BaCrSi4O10 (P4/ncc): theory against experiment

### Volume
| source | value | notes |
|---|---|---|
| experiment | 14.23 Å³/atom | diffraction |
| r²SCAN+U | 14.4 Å³/atom | calculated |